Computed values

PBE predicts that the (001) surface of karrooite (MgTi2O5) (space group Cmcm) (15.2 Å film) has an ionization energy of 6.1 eV.
PBE predicts that the (0 0 1) face of Mg3O5Zn2 (space group Immm) (d_slab = 15.1 Å) has an ionization energy of 5.7 eV.
HSE06@PBE predicts that the (110) surface of rutile SnO2 (space group P42/mnm) (6.8 Å film) has an ionization energy of 9.1 eV. When SnO2 (P42/mnm) is measured, the ionisation energy is 7.9 eV (valence band maximum relative to vacuum).
PBEsol gives Fe substituting for Cr in a sheet of GeCrTe3 (1 in 6) an ionization energy of 4.9 eV.
PBE gives the (11-20) face of AlGaP2 (space group R3m) (d_slab = 3.9 Å) an ionization energy of 5.9 eV.
r²SCAN gives the (0 0 1) face of rock-salt HLi (d_slab = 16.1 Å) an ionization energy of 4.3 eV.
PBE0@PBE predicts that the (1 1 0) face of cubic GaP (d_slab = 15.6 Å) has an ionization energy of 6.1 eV. Experiment gives the (110) surface of GaP (F-43m) an ionisation energy of 6.01 eV ((110) face).
PBEsol gives a 2D slab of Al6SSe5 an ionization energy of 6.0 eV.